Calculations on AlGaInAs₃ in No. 156 with DFT (PBEsol) yield an average volume per atom of 24.5 A^3/atom.

With SevenNet-l3i5 (machine-learned potential), we obtain for NbScSr₄O₈ in No. 12 an average volume per atom of 15.2 A^3/atom.

Calculations on Ta₃HfSi₄ in No. 47 (at 5 GPa) with PET-OMAD-S (machine-learned potential) yield an average volume per atom of 15.4 A^3/atom.

With rigid-ion Morse (force field), we obtain for magnesium metasilicate in No. 8 (+0.75% biaxial strain in the (100) plane) an average volume per atom of 10.1 A^3/atom. As measured, unstrained MgSiO3 (Pbca) has a volume of 10.42 Å³/atom (diffraction).